Simulation summary

YMnAl, slab cut parallel to the (100) plane, ~10 Å thick, indexed on the ordered crystal's axes, outermost Al replaced by Pb / PBE / computed band gap: 0.00 eV
hafnium titanate (Pmma), (100) slab, slab thickness = 3.9 Å / MACE-MPA-0 (machine-learned potential) / surface energy: 0.63 J/m²
PbF2 (Fm-3m) / MS2 / volume: 16.7 Å³ per atom; vs measured: volume = 18.02 Å³/atom (diffraction)
diamond cubic Si (Fd-3m) / WC / computed band gap: 0.48 eV; vs measured: band gap = 1.1 eV (bulk)
TiVS₄ (P2/m) / PBE+D3(BJ) / density of states within about 0.2 eV of the Fermi level: 0.570 states/eV per atom
L12 PdNi₃, (111) slab, slab thickness = 4.2 Å / PBE / density of states within about 0.2 eV of the Fermi level: 1.834 states/eV per atom / spin polarisation near the Fermi level: -81.01 % / largest spin moment on one atom: 0.764 μB
magnesium silicon nitride (R3m), (112̄0) slab, slab thickness = 6.2 Å / PBE / mean distance to the nearest neighbour: 1.767 Å / distance between the film's outermost nuclei: 5.187 Å / shortest distance between two atoms: 1.635 Å
TiSiC₂ (P3m1), Ti_{Si}× center (site 2 of 2), -1.5% biaxial strain in the (0001) plane of the ordered structure, 32-atom supercell, referenced to the pure elements / r2SCAN (remark: doubtful: it includes the strain energy of another functional's geometry) / formation energy: 0.39 eV
WGeSi (Amm2) / vdW-DF-cx / density of states within about 0.4 eV of the Fermi level: 0.199 states/eV per atom
NiPt (R3̄m), (112̄0) slab, slab thickness = 9.5 Å / PBE / mean distance to the nearest neighbour: 2.563 Å / distance between the film's outermost nuclei: 8.006 Å / shortest distance between two atoms: 2.489 Å
CaF2-type cobalt disilicide, (111) slab, slab thickness = 9.3 Å / LDA / work function: 5.35 eV; vs measured: CoSi2 (Fm-3m): work function = 4.4 eV (approximate mid-value of reported values)
InAl₂P₃ (P3m1) / PET-OMAD-S+D3(BJ) (machine-learned potential) / volume: 21.4 Å³ per atom
rutile-type ZrO2 (P42/mnm), (001) surface, 6.5 Å film / PBE / ionization energy: 6.29 eV
Cd₅S₂Se₂Te (Imm2) / Stillinger-Weber (force field) / volume: 27.6 Å³ per atom
TiBiFeRuO₆ (R3) / SevenNet-l3i5 (machine-learned potential) / bulk modulus: 135 GPa
HfTiSi4 (F222), Mg substituting for Ti, 1 in 6 / PET-OMat-S (machine-learned potential) / substitution energy: 2.45 eV